With r2SCAN+rVV10, we obtain for PtOF2 (Cc) a density of 9.02 g/cm³, an energy above competing phases of 107 meV/atom and a cohesive energy of 3.74 eV/atom.
With r2SCAN+U, we obtain for SrGdMnFeO6 (P21) an energy of formation of -2.69 eV/atom.
With DFT (r2SCAN), we obtain for Zn3InGaN4 (R3m) an energy of formation of -0.09 eV/atom.
Calculations on TiIrO4 (titanium iridium oxide) (I-4m2) with DFT (r2SCAN) yield a volume of 11.8 Å³/atom.
Calculations on Cr3Ni3Pd (P63/mmc) with DFT (r2SCAN) yield a computed band gap of 0.00 eV.
Calculations on hexagonal NiSb with DFT (r2SCAN) yield a shear modulus of 59 GPa and a Young's modulus of 153 GPa.
With r2SCAN+U, we obtain for NiGeO3 (R-3) a shear modulus of 106 GPa and a Young's modulus of 273 GPa.
With r2SCAN+rVV10, we obtain for SnTaO4 (tin tantalum oxide) (C2/c) an energy of formation of -2.58 eV/atom.
With DFT (r2SCAN), we obtain for α-NaFeO2-type SrHfN2 a volume of 14.2 Å³/atom.
Calculations on CaCu4O3 (calcium copper oxide) (Pmmm) with DFT (r2SCAN) yield a volume of 11.7 Å³/atom.
Calculations on Ge2WO7 (P-1) with r2SCAN+rVV10 yield a density of 7.35 g/cm³, an energy above competing phases of 55 meV/atom and a cohesive energy of 5.67 eV/atom.
With DFT (r2SCAN), we obtain for the Mn-Ni-Al compound MnNiAl2 (P4/mmm) a volume of 12.8 Å³/atom.
With DFT (r2SCAN), we obtain for Gd3O4 (P-3m1) (remark: the magnetic order is undecided) a largest atomic moment of 7.68 μB, a magnetisation of 0.10 T, a size of the spin polarisation at Fermi level of 52 % and a lead of parallel spins over the best other order of -4 meV per magnetic atom.
Calculations on CoMnTiO4 (cobalt manganese titanium oxide) (Imma) with r2SCAN+U yield a density of 4.75 g/cm³ and an energy above competing phases of 50 meV/atom.
With DFT (r2SCAN), we obtain for the Mn-Al compound MnAl (P42/mmc) a volume of 13.8 Å³/atom.
With r2SCAN+rVV10, we obtain for BeAl2SnN4 (beryllium aluminum tin nitride) (Pmn21) a volume of 10.6 Å³/atom.
Calculations on PaMoO4 (protactinium molybdenum oxide) (I41md) with DFT (r2SCAN) yield a bulk modulus of 177 GPa.
With r2SCAN+U, we obtain for MgW2O6 (magnesium tungsten oxide) (Pbcn) (remark: the magnetic order is undecided) a net moment of 0.22 μB/atom.
Calculations on Mg2V3S5 (magnesium vanadium sulfide) (P-3m1) with PBEsol+DMFT at 600 K yield a magnetic ions' share of the states at the poorer edge of the gap by DMFT, taken as 0 if there is no gap or a wide band sets it of 87 %.
Calculations on the (010) surface plane of V2O5 (vanadium oxide) (Imm2) with DFT (r2SCAN) yield an ionization energy of 8.45 eV.
Calculations on Cs2V2Te2S (Cmmm) with r2SCAN+rVV10 yield a net moment of 0.00 μB/atom.
With DFT (r2SCAN), we obtain for AgBS2 (I-42d) a bulk modulus of 99 GPa.
With DFT (r2SCAN), we obtain for Mn3CuAl2Ge2 (manganese copper aluminum germanide) (P-4m2) a density of 6.48 g/cm³, an energy above competing phases of 78 meV/atom, a cohesive energy of 3.71 eV/atom and a states at Fermi level of 0.28 per eV per atom.
With DFT (r2SCAN), we obtain for GeTcO4 (C2/m) a bulk modulus of 240 GPa.
With PBEsol+DMFT at 600 K with a fixed double counting, we obtain for NbV3S8 (niobium vanadium sulfide) (Cm) (double counting: fixed, bands: pbesol, kelvin: 600) a magnetic ions' share of the states at the poorer edge of the gap by DMFT, taken as 0 if there is no gap or a wide band sets it of 0.00 %.
Calculations on IrO2 (iridium oxide) (Pnma) with DFT (r2SCAN) yield a volume of 11.4 Å³/atom. Experimentally, IrO2 (P42/mnm) has a volume of 10.68 Å³/atom (diffraction).
With DFT (r2SCAN), we obtain for Fe3CoB3 (iron cobalt boride) (I-4m2) a volume of 8.6 Å³/atom.
Calculations on Fe2TcO5 (iron technetium oxide) (C2/c) with r2SCAN+U yield a net moment of 0.00 μB/atom.
Calculations on Ag2NbO3 (silver niobium oxide) (R-3) with DFT (r2SCAN) yield a volume of 14.6 Å³/atom.
With DFT (r2SCAN), we obtain for Mg3NiTi5N9 (C2/m) a density of 4.53 g/cm³, an energy above competing phases of 95 meV/atom, a cohesive energy of 5.63 eV/atom and a states at Fermi level of 0.17 per eV per atom.
Calculations on Ti2Se5 (titanium selenide) (P1) with r2SCAN+rVV10 yield a volume of 23.7 Å³/atom.
With r2SCAN+U, we obtain for Lu2CuFeO5 (lutetium copper iron oxide) (P-6m2) an energy above competing phases of 60 meV/atom.